Simulation summary

With optB88-vdW, we obtain for pyrite-type magnesium peroxide a mean atomic volume of 9.8 Å3/atom.
Calculations on NaLiAl₂O₄ [R3̄m, no. 166] (periodic 1/1 multilayer) with r2SCAN+D4 yield a mean atomic volume of 8.6 Å3/atom.
Calculations on scandium orthophosphate [Cmmm, no. 65] with WC yield a mean atomic volume of 9.6 Å3/atom. Experiment gives ScPO4 (I41/amd) a volume of 10.50 Å³/atom (diffraction).
With DFT-PBEsol, we obtain for CsK₂AsO₄ [I4̄2m, no. 121] (pressure: 10 GPa) a mean atomic volume of 16.5 Å3/atom.
With DFT (r2SCAN), we obtain for TiCoPdGa [I-4m2] (at 4 GPa) a mean atomic volume of 13.2 Å3/atom.
With GFN1-xTB (tight binding), we obtain for rhombohedral boron nitride (uniaxially strained by -2% along [112̄0]) a mean atomic volume of 9.1 Å3/atom. Experiment gives unstrained BN (F-43m) a volume of 5.91 Å³/atom (diffraction).
Calculations on Sc₂CF₂ [R3̄m, no. 166] ((0001) in-plane biaxial strain of +2.25%) with r2SCAN+D3(BJ) yield a mean atomic volume of 13.4 Å3/atom.
With PET-OMAD-S+D3(BJ) (machine-learned potential), we obtain for RbNa2SbSeS3 [Cm] a mean atomic volume of 24.8 Å3/atom.